DFT results

As measured, Na2S (Fm-3m) has a volume of 23.39 Å³/atom (diffraction). We ran WC on Na2S [P63/mmc] and found that its cell volume per atom is 20.3 Å^3/atom.

We ran DFT (PBEsol) on rhombohedral SnTaSi$_{8}$C$_{10}$ [R3m] and found that its cell volume per atom is 11.2 Å^3/atom.

In experiments on FeCo (Pm-3m), the volume is 11.66 Å³/atom (diffraction). When B2 FeCo [Pm$\bar{3}$m] is calculated with EAM (force field), the cell volume per atom is 11.4 Å^3/atom.

When orthorhombic Al$_{6}$TaTi [Cmmm] (-1.5% biaxial strain in the (010) plane) is calculated with PET-OMAD-S (machine-learned potential), the cell volume per atom is 15.2 Å^3/atom.